## monoclinic Na$_5$P$_3$O$_{10}$ (sodium tripolyphosphate) [C2/c]
r2SCAN results
bulk modulus K: 43 GPa

## thortveitite-type cadmium pyroarsenate [C2/m]
r2SCAN results
bulk modulus K: 105 GPa

## monoclinic Fe$_2$Ga$_2$Se$_5$ [C2/m]
r2SCAN+rVV10 results
bulk modulus K: 42 GPa

## orthorhombic Ba$_8$Pt$_5$ [Amm2]
r2SCAN results
bulk modulus K: 31 GPa

## cubic NaRh$_2$Sb [Fm$\bar{3}$m]
r2SCAN+rVV10 results
bulk modulus K: 149 GPa

## rhombohedral Ag$_{17}$AsPt$_9$ [R3m]
r2SCAN results
bulk modulus K: 135 GPa

## orthorhombic CsHgSe$_3$Y [Cmcm]
r2SCAN+rVV10 results
bulk modulus K: 28 GPa

## tetragonal Se$_4$SiZn$_2$ [I$\bar{4}$2m]
r2SCAN results
bulk modulus K: 43 GPa

## Sr2NiGa [Amm2]
r2SCAN results
bulk modulus K: 31 GPa

## PbO [P4/nmm]
r2SCAN results
bulk modulus K: 24 GPa
expt.: bulk modulus 23.1 GPa (powder, high-pressure X-ray diffraction)

## rhombohedral MgGeF$_6$ (magnesium hexafluorogermanate) [R$\bar{3}$]
r2SCAN+rVV10 results
bulk modulus K: 38 GPa

## cubic AlCoSi [F$\bar{4}$3m]
r2SCAN results
bulk modulus K: 160 GPa

## alpha-gadolinium
r2SCAN+rVV10 results
bulk modulus K: 39 GPa
expt.: bulk modulus 37.9 GPa (α, close-packed hexagonal, 300 K)

## monoclinic MgMo$_7$Nb$_8$O$_{32}$ [Cm]
r2SCAN+U results
bulk modulus K: 184 GPa

## cubic BaNbO$_3$
PBEsol results
bulk modulus K: 187 GPa

## orthorhombic Fe$_5$Ga$_4$Tc [Pmmm]
r2SCAN results
bulk modulus K: 145 GPa

## orthorhombic As$_3$SSc$_4$ [Cmmm]
r2SCAN+rVV10 results
bulk modulus K: 97 GPa

## Ta5Ru3 [Cmmm]
r2SCAN results
bulk modulus K: 256 GPa

## orthorhombic La$_3$Si$_3$Zn [Cmcm]
r2SCAN results
bulk modulus K: 64 GPa

## Zn2TaN3 [Cmc21]
r2SCAN+rVV10 results
bulk modulus K: 161 GPa

## Bi7Cu16TaO32 [C2]
r2SCAN+U results
bulk modulus K: 158 GPa

## monoclinic ordered K$_{0.5}$Na$_{1.5}$Al$_2$Te$_3$ [C2/m]
r2SCAN+rVV10 results
bulk modulus K: 25 GPa

## monoclinic CoY$_2$ [C2/m]
r2SCAN results
bulk modulus K: 49 GPa

## trigonal CsCu$_3$S$_2$ [P$\bar{3}$m1]
r2SCAN results
bulk modulus K: 19 GPa

## cubic ordered Sn$_{0.125}$Si$_{0.875}$ [P$\bar{4}$3m]
r2SCAN+rVV10 results
bulk modulus K: 88 GPa

## tetragonal BiO$_2$Y$_2$ [I4/mmm]
r2SCAN results
bulk modulus K: 76 GPa

## tetragonal Ag$_3$Cu$_5$ [P4/mmm]
r2SCAN results
bulk modulus K: 131 GPa

## orthorhombic GaLaOS$_2$ [Pbcm]
r2SCAN results
bulk modulus K: 85 GPa

## orthorhombic CuO$_2$Sr
r2SCAN results
bulk modulus K: 101 GPa

## orthorhombic ordered Mg$_{0.75}$Cd$_{0.25}$Se [Pmn2$_1$]
r2SCAN+rVV10 results
bulk modulus K: 51 GPa

## tetragonal Hf$_2$Mn$_3$Ta [P4/mmm]
r2SCAN results
bulk modulus K: 149 GPa

## rhombohedral N$_4$YZr$_3$ [R$\bar{3}$m]
r2SCAN results
bulk modulus K: 238 GPa